AlCu2Sr2 (Immm), on the lattice of Sr2Zn2Al; HSE06 hybrid DFT; theoretical band-gap energy 0.00 eV
CdGeTeO6 (P312); r²SCAN0; theoretical band-gap energy 5.23 eV
hafnium disulfide (Pbca); revM06; theoretical band-gap energy 3.66 eV; vs lab value: HfS2 (1T layered, P-3m1): band gap 2.0 eV
RhBr3 (C2/m); r²SCAN+D3(BJ); theoretical band-gap energy 1.44 eV
NiTi2 (I4/mcm); HSE12s; theoretical band-gap energy 0.00 eV
AuSnAs (R3m); DFT (PBEsol); theoretical band-gap energy 0.53 eV
NiWS4 (P2/c); BEEF-vdW; theoretical band-gap energy 0.00 eV
InCa2KBr6 (R3); DD-r²SCANH; theoretical band-gap energy 5.57 eV